PBEsol gives RbKTl2In4Te4 (C2/m) (remark: without LO-TO splitting) a highest Γ-point phonon frequency of 112 cm⁻¹.

r²SCAN gives B8 barium oxide ((10-10) in-plane biaxial strain of +1%) (remark: without LO-TO splitting) a highest Γ-point phonon frequency of 426 cm⁻¹. In the lab, unstrained BaO (Fm-3m) shows a highest zone-centre phonon of 146 cm⁻¹ (infrared TO mode).

HSE06+D3(BJ) predicts that skippenite (Bi₂Se₂Te) (No. 166) ((0001) in-plane biaxial strain of -1.5%) (remark: without LO-TO splitting) has a highest Γ-point phonon frequency of 187 cm⁻¹. When unstrained Bi2Se2Te (rhombohedral tetradymite-type, R-3m) is measured, the highest zone-centre phonon is 159 cm⁻¹ (300 K, polarised micro-Raman).

rev-vdW-DF2 predicts that InAl₃AsSb₃ (No. 38) (remark: without LO-TO splitting) has a highest Γ-point phonon frequency of 331 cm⁻¹.

rVV10 gives V₃Te₂ (vanadium telluride) (No. 139) (remark: without LO-TO splitting) a highest Γ-point phonon frequency of 323 cm⁻¹.

PET-MAD-S 1.6 (machine-learned potential) gives Sr₂Au intermetallic (No. 58) ((010) in-plane biaxial strain of -1.2%) (remark: without LO-TO splitting) a highest Γ-point phonon frequency of 127 cm⁻¹.

PBEsol gives chromium diarsenide (CrAs₂) (No. 12) (uniaxial strain ∥ [001]: +1.5%) (remark: without LO-TO splitting) a highest Γ-point phonon frequency of 360 cm⁻¹.

r²SCAN predicts that CaSb₂TiO₆ (No. 146) (remark: without LO-TO splitting) has a highest Γ-point phonon frequency of 722 cm⁻¹.

PET-OMat-S (machine-learned potential) gives ordered Mg₀.₅Zn₁.₅Ag (No. 191) (remark: without LO-TO splitting) a highest Γ-point phonon frequency of 254 cm⁻¹.

PBEsol gives Pd₅In intermetallic (No. 187) (remark: without LO-TO splitting) a highest Γ-point phonon frequency of 227 cm⁻¹.

rev-vdW-DF2 gives Bi₂S₂Te (No. 12) (uniaxial strain ∥ [100]: +1.5%) (remark: without LO-TO splitting) a highest Γ-point phonon frequency of 229 cm⁻¹.

SevenNet-l3i5 (machine-learned potential) gives CdSbP (No. 24) (remark: without LO-TO splitting) a highest Γ-point phonon frequency of 308 cm⁻¹.

PET-OMat-S (machine-learned potential) predicts that ordered HgS₀.₂₅Te₀.₇₅ (No. 8) (remark: without LO-TO splitting) has a highest Γ-point phonon frequency of 222 cm⁻¹.

HSE06 predicts that Y₂NiSi (yttrium nickel silicide) (No. 38) (remark: without LO-TO splitting) has a highest Γ-point phonon frequency of 298 cm⁻¹.

r²SCAN gives Cu3VSe3Te (R3m) (remark: without LO-TO splitting) a highest Γ-point phonon frequency of 346 cm⁻¹.

PET-OMat-S (machine-learned potential) gives MgHf2Au3 (P4/mmm) (at 5 GPa) (remark: without LO-TO splitting) a highest Γ-point phonon frequency of 252 cm⁻¹.

HSE06 predicts that barium metavanadate (BaV₂O₆) (No. 12) (remark: without LO-TO splitting) has a highest Γ-point phonon frequency of 1038 cm⁻¹.

PBEsol gives Ca₂ScRuO₆ (calcium scandium ruthenium oxide) (No. 225) (remark: not the ground state; doubtful; without LO-TO splitting) a highest Γ-point phonon frequency of 860 cm⁻¹.

rVV10 gives NbMoSe₃Te (No. 156) ((0001) in-plane biaxial strain of -3%) (remark: without LO-TO splitting) a highest Γ-point phonon frequency of 299 cm⁻¹.

HSE06 predicts that NbPd₂Cu intermetallic (No. 123) (remark: without LO-TO splitting) has a highest Γ-point phonon frequency of 201 cm⁻¹.

PET-OMAD-S (machine-learned potential) predicts that ScIn₂N₃ (scandium indium nitride) (No. 44) (remark: without LO-TO splitting) has a highest Γ-point phonon frequency of 577 cm⁻¹.

PBEsol predicts that Cs₂PdF₃Cl (No. 38) (remark: without LO-TO splitting) has a highest Γ-point phonon frequency of 504 cm⁻¹.

LDA gives CsCl-type ruthenium aluminide ([001]–[110] shear strain: +4.5%) (remark: without LO-TO splitting) a highest Γ-point phonon frequency of 360 cm⁻¹.

PBEsol gives NbW₆ intermetallic (No. 166) (remark: without LO-TO splitting) a highest Γ-point phonon frequency of 248 cm⁻¹.

EAM (force field) gives Ta₄Co₃ intermetallic (No. 191) (remark: without LO-TO splitting) a highest Γ-point phonon frequency of 345 cm⁻¹.

HSE06 predicts that ordered Ge₀.₂₅Si₀.₇₅ (No. 164) (remark: without LO-TO splitting) has a highest Γ-point phonon frequency of 508 cm⁻¹. Experiment gives Ge0.25Si0.75 (diamond-type random alloy, Fd-3m) a highest zone-centre phonon of 502 cm⁻¹ (film, 300 K, Raman scattering).

PET-OMAD-S+D3(BJ) (machine-learned potential) predicts that Cu₂GaBS₄ (No. 82) (uniaxial strain ∥ [100]: +3%) (remark: without LO-TO splitting) has a highest Γ-point phonon frequency of 632 cm⁻¹.

r²SCAN predicts that Ga5P2As3 (I-4m2) (remark: without LO-TO splitting) has a highest Γ-point phonon frequency of 365 cm⁻¹.

PBEsol predicts that ScLaPt₂Al₂ intermetallic (No. 164) (external pressure of 12 GPa) (remark: without LO-TO splitting) has a highest Γ-point phonon frequency of 366 cm⁻¹.

r²SCAN gives ordered SrS₀.₅Se₀.₅ (No. 123) (remark: without LO-TO splitting) a highest Γ-point phonon frequency of 183 cm⁻¹.

SOGGA predicts that Sc5C3N (P63mc) (remark: doubtful: differences from other cells or methods may come from unequal k-meshes, smearings or other settings; without LO-TO splitting) has a highest Γ-point phonon frequency of 633 cm⁻¹.

SevenNet-l3i5 (machine-learned potential) predicts that WTiSi₃C₅ (No. 156) (uniaxial strain ∥ [11-20]: -0.8%) (remark: without LO-TO splitting) has a highest Γ-point phonon frequency of 818 cm⁻¹.